Calculated properties

Crystal, Symmetry, Case, Functional, Remark, Result, experiment
Li2ZnSnS4, I-42m, -0.75% uniaxial strain along [100], DFT (PBE), -, unit-cell edge length c 11.59 Å; crystal density 3.132 g/cm^3; mean NN distance 2.393 Å; minimum first-shell distance around Sn 2.435 Å; maximum first-shell bond length around tin 2.435 Å; average transverse strain 0.300 %, unstrained Li2ZnSnS4 (phase not stated): density 3.173 g/cm³ (calculated from X-ray cell)
D022-TiGa3, -, (100) in-plane biaxial strain of -0.8%, DFT (PBEsol), -, unit-cell edge length c 8.602 Å; crystal density 7.099 g/cm^3; mean NN distance 2.644 Å; minimum first-shell distance around Ga 2.644 Å; maximum first-shell bond length around gallium 2.858 Å, "unstrained TiGa3 (I4/mmm): a = 3.795, c = 8.748 Å (diffraction)"
ferroelectric LiTaO3, R3c, +1% uniaxial strain along [11-20], DFT (PBEsol), -, unit-cell edge length c 13.74 Å; crystal density 7.397 g/cm^3; mean NN distance 1.947 Å; minimum first-shell distance around O 1.921 Å; maximum first-shell bond length around oxygen 2.303 Å; average transverse strain -0.192 %, "unstrained LiTaO3 (R3c): density 7.454 g/cm³; unstrained LiTaO3 (ferroelectric R3c): a = 5.152, c = 13.777 Å (300 K, hexagonal setting, powder XRD)"
La2O3, P-3m1, (10-10) in-plane biaxial strain of +1.2%, DFT-LDA, -, unit-cell edge length c 6.021 Å; crystal density 6.883 g/cm^3; mean NN distance 2.394 Å; minimum first-shell distance around O 2.336 Å; maximum first-shell bond length around oxygen 2.713 Å; strain component in the direction normal to (10-10) -1.289 %, "unstrained La2O3 (D5_2 type, P-3m1): a = 3.94, c = 6.14 Å; unstrained La2O3 (P-3m1): density 6500 kg/m³"
Hf2CrN3, P-3m1, +4.5% biaxial strain in the (0001) plane, DFT (PBE), doubtful, unit-cell edge length c 7.126 Å; minimum first-shell distance around Hf 2.233 Å, -
Ga5As4Sb, R3m, (10-10) in-plane biaxial strain of -2%, DFT (PBE), -, unit-cell edge length c 49.64 Å; crystal density 5.263 g/cm^3; mean NN distance 2.473 Å; minimum first-shell distance around As 2.445 Å; maximum first-shell bond length around arsenic 2.515 Å; strain component in the direction normal to (10-10) 1.266 %, -
FeRuCo3Ni3, P-4m2, -2% uniaxial deformation along [100], DFT (PBE), -, unit-cell edge length c 7.105 Å; crystal density 9.305 g/cm^3; mean NN distance 2.489 Å; minimum first-shell distance around Ru 2.522 Å; maximum first-shell bond length around ruthenium 2.569 Å; average transverse strain 0.780 %, -
CoPt2Cu2, R3m, +3% uniaxial strain along [11-20], DFT (PBEsol), -, unit-cell edge length c 31.30 Å; crystal density 14.63 g/cm^3; mean NN distance 2.566 Å; minimum first-shell distance around Pt 2.589 Å; maximum first-shell bond length around platinum 2.745 Å; average transverse strain -0.937 %, -
Pb5S2Se3, R-3m, +1% uniaxial deformation along [11-20], DFT (PBE), -, unit-cell edge length c 52.92 Å; crystal density 7.671 g/cm^3; mean NN distance 3.054 Å; minimum first-shell distance around Pb 3.014 Å; maximum first-shell bond length around lead 3.104 Å; average transverse strain -0.305 %, -
MnIrGa2, P4/mmm, -1% uniaxial deformation along [100], DFT (PBEsol), -, unit-cell edge length c 6.534 Å; crystal density 12.03 g/cm^3; mean NN distance 2.595 Å; minimum first-shell distance around Ir 2.606 Å; maximum first-shell bond length around iridium 3.267 Å; average transverse strain 0.370 %, -
InGaY2N4, P-42m, (100) in-plane biaxial strain of -0.75%, DFT (PBE), -, unit-cell edge length c 4.925 Å; crystal density 5.437 g/cm^3; mean NN distance 2.108 Å; minimum first-shell distance around Y 2.242 Å; maximum first-shell bond length around yttrium 2.243 Å; strain component in the direction normal to (100) 1.021 %, -
kesterite Cu2ZnSnSe4, I-4, -1% uniaxial deformation along [110], DFT (PBEsol), -, unit-cell edge length c 11.40 Å; crystal density 5.751 g/cm^3; mean NN distance 2.418 Å; minimum first-shell distance around Sn 2.587 Å; maximum first-shell bond length around tin 2.591 Å; average transverse strain 0.322 %, "unstrained Cu2ZnSnSe4 (I-4): density 5.67 g/cm³; unstrained Cu2ZnSnSe4 (I-4): a = 5.694, c = 11.353 Å (300 K, powder XRD)"
CdZrH6, R-3m, -, DFT (PBEsol), doubtful, unit-cell edge length c 18.03 Å; mean NN distance 1.960 Å, -
ScAlO3, R32, (10-10) in-plane biaxial strain of +0.75%, DFT (PBE), -, unit-cell edge length c 13.78 Å; crystal density 3.844 g/cm^3; mean NN distance 1.970 Å; minimum first-shell distance around Sc 2.026 Å; maximum first-shell bond length around scandium 2.232 Å; strain component in the direction normal to (10-10) -0.549 %, "unstrained ScAlO3 (perovskite, Pnma): density 4.28 g/cm³"
SnMgS2, P4mm, -, rev-vdW-DF2, doubtful, unit-cell edge length c 4.085 Å, -
AgCdN, P63/mmc, -, DFT (PBEsol), doubtful, unit-cell edge length c 7.234 Å, -
TaNbC2, P-6m2, (10-10) in-plane biaxial strain of +1.5%, DFT (PBEsol), -, unit-cell edge length c 5.796 Å; crystal density 10.71 g/cm^3; mean NN distance 2.263 Å; minimum first-shell distance around C 2.261 Å; maximum first-shell bond length around carbon 2.280 Å; strain component in the direction normal to (10-10) -0.941 %, -
hcp Al, P63/mmc, -, DFT (PBEsol), doubtful, unit-cell edge length c 4.712 Å, -
InB2P3, R3, (11-20) in-plane biaxial strain of -1%, DFT (PBE), -, unit-cell edge length c 17.86 Å; crystal density 3.979 g/cm^3; mean NN distance 2.071 Å; minimum first-shell distance around P 1.923 Å; maximum first-shell bond length around phosphorus 2.362 Å; strain component in the direction normal to (11-20) 0.554 %, -
Na3AsP2H18, P-3m1, (10-10) in-plane biaxial strain of +1.5%, DFT (PBE), -, unit-cell edge length c 6.180 Å; crystal density 1.641 g/cm^3; mean NN distance 1.656 Å; minimum first-shell distance around As 1.634 Å; maximum first-shell bond length around arsenic 1.634 Å, -
Mg2TiSiO6, R3, (10-10) in-plane biaxial strain of +0.8%, r2SCAN meta-GGA, -, unit-cell edge length c 13.66 Å; crystal density 3.833 g/cm^3; mean NN distance 1.858 Å; minimum first-shell distance around Mg 2.021 Å; maximum first-shell bond length around magnesium 2.179 Å; strain component in the direction normal to (10-10) -0.499 %, -
CaCoO2, P4/mmm, -1% uniaxial strain along [100], DFT (PBE), -, unit-cell edge length c 3.251 Å; crystal density 4.653 g/cm^3; mean NN distance 2.040 Å; minimum first-shell distance around O 1.882 Å; maximum first-shell bond length around oxygen 1.910 Å; average transverse strain 0.338 %, -
Sc4AlN5, I4/mmm, -2% uniaxial strain along [100], DFT (PBE), -, unit-cell edge length c 22.20 Å; crystal density 4.240 g/cm^3; mean NN distance 2.149 Å; minimum first-shell distance around Al 2.092 Å; maximum first-shell bond length around aluminum 2.210 Å; average transverse strain 0.365 %, -
wurtzite GaAs, P63mc, -1% biaxial strain in the (10-10) plane, DFT (PBEsol), -, unit-cell edge length c 6.509 Å; crystal density 5.382 g/cm^3; mean NN distance 2.434 Å; minimum first-shell distance around Ga 2.434 Å; maximum first-shell bond length around gallium 2.443 Å; strain component in the direction normal to (10-10) 0.570 %, "unstrained GaAs (P63mc): a = 3.989, c = 6.564 Å (powder); unstrained GaAs (zincblende, F-43m): density 5.316 g/cm³ (300 K)"
CoTiSn, P63/mmc, (10-10) in-plane biaxial strain of +1.5%, DFT (PBE), -, unit-cell edge length c 5.616 Å; crystal density 7.830 g/cm^3; mean NN distance 2.639 Å; minimum first-shell distance around Co 2.554 Å; maximum first-shell bond length around cobalt 2.963 Å; strain component in the direction normal to (10-10) -1.499 %, -
RhHgPb4, I422, +1.5% uniaxial deformation along [100], r2SCAN meta-GGA, -, unit-cell edge length c 5.715 Å; crystal density 12.26 g/cm^3; mean NN distance 3.009 Å; minimum first-shell distance around Rh 2.858 Å; maximum first-shell bond length around rhodium 3.130 Å; average transverse strain -0.543 %, -
PbGeCTe, R3m, -, rVV10, doubtful, unit-cell edge length c 24.96 Å, -
beta-Si3N4, -, +2.4% uniaxial deformation along [11-20], DFT (PBEsol), -, unit-cell edge length c 2.904 Å; crystal density 3.142 g/cm^3; mean NN distance 1.741 Å; minimum first-shell distance around N 1.737 Å; maximum first-shell bond length around nitrogen 1.755 Å; average transverse strain -0.654 %, "unstrained Si3N4 (P63/m): density 3.2 g/cm³ (ceramic, hot-pressed, >95% Si3N4); unstrained Si3N4 (β, hexagonal, P63/m): a = 7.607, c = 2.909 Å"
Mg2SiO4, P-3m1, (10-10) in-plane biaxial strain of -3%, DFT (PBEsol), -, unit-cell edge length c 4.647 Å; crystal density 3.285 g/cm^3; mean NN distance 1.753 Å; minimum first-shell distance around Mg 2.013 Å; maximum first-shell bond length around magnesium 2.313 Å; strain component in the direction normal to (10-10) 3.026 %, "unstrained Mg2SiO4 (forsterite, Pnma): density 3.2 g/cm³"
wurtzite InSb, -, -0.8% uniaxial deformation along [1-100], DFT (PBE), -, unit-cell edge length c 7.679 Å; crystal density 5.464 g/cm^3; mean NN distance 2.852 Å; minimum first-shell distance around Sb 2.852 Å; maximum first-shell bond length around antimony 2.868 Å; average transverse strain 0.219 %, "InSb (P63mc): a = 4.571, c = 7.522 Å (nanostructure, X-ray diffraction); unstrained InSb (cubic, F-43m): density 5.789 g/cm³ (single crystal, 298 K)"
GePb3, P-4m2, -, DFT (PBE), doubtful, unit-cell edge length c 6.861 Å, -
W7Re, C2/m, -, r2SCAN meta-GGA, "doubtful: the k-mesh, or the interpolation on it, may be too coarse", unit-cell edge length c 5.479 Å, -